crystal, space group, functional, cell volume per atom [Å³/atom], experimental value
KSi, I41/acd, r2SCAN, 30, "KSi (P-43n): volume = 31.40 Å³/atom (293 K, diffraction)"
monoclinic Sr2Mg2Pd, C2/c, r2SCAN, 30, -
rhombohedral CrTi3S6, R-3, r2SCAN, 18, -
tetragonal Sr2BiGaO6, I4/m, r2SCAN, 13, -